r2SCAN meta-GGA predicts that tetragonal AuPd<sub>6</sub>Sc (space group P4/mmm, tetragonal) has an electrons per atom (filled shells, Sc 3d) of 1.7, a band centre from the Fermi level (filled shells, Sc 3d) of -2.53 eV, an electrons per atom (filled shells, Pd 4d) of 9.3, a band centre from the Fermi level (filled shells, Pd 4d) of -2.46 eV, an electrons per atom (filled shells, Au 5d) of 9.7 and a band centre from the Fermi level (filled shells, Au 5d) of -4.10 eV. r2SCAN meta-GGA gives monoclinic IrLa<sub>2</sub>Ge<sub>2</sub> (space group C2/m, monoclinic) a states at the Fermi level per eV per atom of its element (La 5d) of 0.67, a states at the Fermi level per eV per atom of its element (La 4f) of 0.086, a states at the Fermi level per eV per atom of its element (Ir 5d) of 0.56, a states at the Fermi level per eV per atom of its element (Ge 4s) of 0.018 and a states at the Fermi level per eV per atom of its element (Ge 4p) of 0.45. r2SCAN meta-GGA gives tetragonal In<sub>3</sub>Cs (space group I-4m2, tetragonal) an electron mass (in the ab plane) of 0.11 m_e and an electron mass (along c) of 0.37 m_e. r2SCAN meta-GGA predicts that rhombohedral Ag<sub>5</sub>Mg (space group R32, rhombohedral) has a plasma frequency of 7.94 eV, a rms Fermi velocity of 12.4 ×10⁵ m/s, a resistivity times mean free path of 10.2 ×10⁻¹⁶ Ω m², a lowest plasma frequency of 7.73 eV, a highest plasma frequency of 8.34 eV and a resistivity times mean free path along best axis of 9.59 ×10⁻¹⁶ Ω m². r2SCAN meta-GGA gives tetragonal AlPd<sub>9</sub>Ta<sub>2</sub> (space group P4/mmm, tetragonal) a states at the Fermi level of 0.63 per eV per atom. r2SCAN meta-GGA gives VCoRuPt (space group Pmmm) a sizes of spin moments (with spin-orbit coupling, V) of 1.17 μB, a sizes of spin moments (with spin-orbit coupling, Co) of 1.86 μB, a sizes of spin moments (with spin-orbit coupling, Ru) of 0.92 μB and a net spin moment (with spin-orbit coupling) of 1.50 μB per formula unit. r2SCAN meta-GGA predicts that rhombohedral Rh<sub>9</sub>LaBa<sub>2</sub> (space group R-3m, rhombohedral) has a plasma frequency of 3.25 eV, a rms Fermi velocity of 2.92 ×10⁵ m/s, a resistivity times mean free path of 15.3 ×10⁻¹⁶ Ω m², a lowest plasma frequency of 2.12 eV, a highest plasma frequency of 3.69 eV and a resistivity times mean free path along best axis of 12.5 ×10⁻¹⁶ Ω m². r²SCAN+rVV10 shifted to the HSE06 gap predicts that triclinic C<sub>15</sub>H<sub>12</sub>O<sub>2</sub>S (space group P-1, triclinic) has a refractive index at 589 nm (at 48° from c) of 1.63, a refractive index at 589 nm (at 36° from b) of 1.95 and a refractive index at 589 nm (at 45° from a) of 2.24. r2SCAN meta-GGA gives Ni4ZnIn (space group C2/m) an interband ε2 (0.5 eV) of 55, an interband ε2 (0.75 eV) of 42, an interband ε2 (1 eV) of 30, an interband ε2 (1.25 eV) of 23, an interband ε2 (1.5 eV) of 18 and an interband ε2 (2 eV) of 12. r2SCAN meta-GGA predicts that tetragonal ordered CaPd<sub>2</sub>Ga<sub>1.5</sub>Al<sub>0.5</sub> (space group P-4m2, tetragonal) has an absorption of a small sphere in water (400 to 700 nm) of 33 μm²/μm³ and an absorption of a small sphere in water (700 to 1350 nm) of 3.7 μm²/μm³. r²SCAN+rVV10 gives orthorhombic GeS (space group Pmma, orthorhombic) a states at the Fermi level per eV per atom of its element (Ge 4s) of 0.004, a states at the Fermi level per eV per atom of its element (Ge 4p) of 0.004 and a states at the Fermi level per eV per atom of its element (S 3p) of 0.007. r2SCAN meta-GGA gives tetragonal Ga<sub>5</sub>PtCa (space group P4/mmm, tetragonal) a bulk modulus of 76 GPa. r2SCAN meta-GGA predicts that Cs3Ag2ZnF9 (space group P4/mmm) has a mean Bader charge (Cs) of 0.92 e, a mean Bader charge (Ag) of 1.21 e, a mean Bader charge (Zn) of 1.51 e and a mean Bader charge (F) of -0.74 e. r2SCAN meta-GGA predicts that tetragonal Ru<sub>3</sub>VNb<sub>2</sub> (space group P4/mmm, tetragonal) has an electrons per atom (filled shells, Nb 4d) of 4.1, a band centre from the Fermi level (filled shells, Nb 4d) of -2.78 eV, an electrons per atom (filled shells, V 3d) of 3.8, a band centre from the Fermi level (filled shells, V 3d) of -2.98 eV, an electrons per atom (filled shells, Ru 4d) of 7.3 and a band centre from the Fermi level (filled shells, Ru 4d) of -3.09 eV. r2SCAN meta-GGA gives TiMoPt2 (space group P4/mmm) a volume of 15.1 Å³/atom. r2SCAN meta-GGA predicts that monoclinic InPdMg<sub>3</sub> (space group C2/m, monoclinic) has an interband ε2 (3 eV) of 9.5 and an interband ε2 (5 eV) of 3.0. r2SCAN meta-GGA gives orthorhombic BiSCl (space group Pnma, orthorhombic) a r2SCAN gap without the coupling of 2.17 eV. In experiments on BiSCl (Pnma), the band gap is 1.89 eV (experimental value quoted from Springer Materials). r2SCAN meta-GGA predicts that K2MoO3(SeO3) (space group P21/c) has a field gradient Vzz (Mo) of 9.64 ×10²¹ V/m², a field gradient's asymmetry (Mo) of 0.52, a quadrupole coupling size (Mo) of 5.13 MHz, a highest NQR line (Mo) of 1.47 MHz, a field gradient Vzz (Se) of -36.3 ×10²¹ V/m² and a field gradient's asymmetry (Se) of 0.27. r2SCAN meta-GGA predicts that orthorhombic Sn<sub>2</sub>IrLa (space group Cmcm, orthorhombic) has an interband ε2 (0.5 eV) of 32, an interband ε2 (0.75 eV) of 23, an interband ε2 (1 eV) of 23, an interband ε2 (1.25 eV) of 24, an interband ε2 (1.5 eV) of 20 and an interband ε2 (2 eV) of 18. r2SCAN meta-GGA gives monoclinic CrTaP<sub>4</sub> (space group Cm, monoclinic) a mean Bader charge (Ta) of 1.54 e, a mean Bader charge (Cr) of 0.98 e and a mean Bader charge (P) of -0.63 e. r2SCAN meta-GGA predicts that monoclinic Pr<sub>2</sub>OSe<sub>2</sub> (space group P2<sub>1</sub>/c, monoclinic) has an elastic constant (C46) of -1.4 GPa. r2SCAN meta-GGA predicts that tetragonal RhNb<sub>4</sub>Ta<sub>3</sub> (space group P4/mmm, tetragonal) has an absorption of a small sphere in water (400 to 700 nm) of 15 μm²/μm³ and an absorption of a small sphere in water (700 to 1350 nm) of 3.1 μm²/μm³. HSE06 hybrid DFT predicts that tetragonal AcCmV<sub>2</sub>O<sub>8</sub> (space group I-4m2, tetragonal) has a calculated band gap of 4.33 eV. r2SCAN meta-GGA gives LiRu2O4 (space group Pnma) a field gradient Vzz (Li) of 0.21 ×10²¹ V/m², a field gradient's asymmetry (Li) of 0.34, a quadrupole coupling size (Li) of 0.204 MHz and a highest NQR line (Li) of 0.104 MHz.